At the rigid-ion Morse (force field) level, ordered Sr0.5Ba0.5TiO3 [P4/mmm] (under biaxial strain of +1% in the (001) plane) shows a mean atomic volume of 12.6 Å³/atom.
According to LAK, Ru2AuGa [P4/mmm] has a mean atomic volume of 15.4 Å³/atom.
According to optB88-vdW, antiperovskite Sr3SnO [Pm-3m] has a mean atomic volume of 27.2 Å³/atom.
At the MACE-MPA-0 (machine-learned potential) level, RuCo4Cu [C2/m] (-1.2% uniaxial strain along [100]) shows a mean atomic volume of 11.6 Å³/atom.
At the PET-OMat-S (machine-learned potential) level, MnPdPtNi [Pmmm] shows a mean atomic volume of 13.9 Å³/atom.
At the rigid-ion Morse (force field) level, ordered Mg0.5Zn0.5Al2O4 [F-43m] (under biaxial strain of +2.4% in the (001) plane) shows a mean atomic volume of 9.5 Å³/atom.
At the PBEsol level, Ba2SrSi6 [P-3m1] (-0.75% biaxial strain in the (10-10) plane) shows a mean atomic volume of 23.8 Å³/atom.
At the PBE+D3(BJ) level, TaSe2 [P6_3/mmc] shows a mean atomic volume of 21.4 Å³/atom. In the lab, it shows a volume of 21.58 Å³/atom (diffraction).
According to SevenNet-l3i5 (machine-learned potential), NaMgNdHg [F-43m] ([001] axis strained uniaxially by -2%) (remark: not the ground state) has a mean atomic volume of 27.1 Å³/atom.
At the r2SCAN+D4 level, ordered GaP0.5As0.5 [P-4m2] shows a mean atomic volume of 21.2 Å³/atom.
According to SevenNet-0 (machine-learned potential), ordered Al0.5In0.5Sb [F-43m] has a mean atomic volume of 33.2 Å³/atom.
At the revPBE level, BaRu2P2 [I4/mmm] shows a mean atomic volume of 20.5 Å³/atom.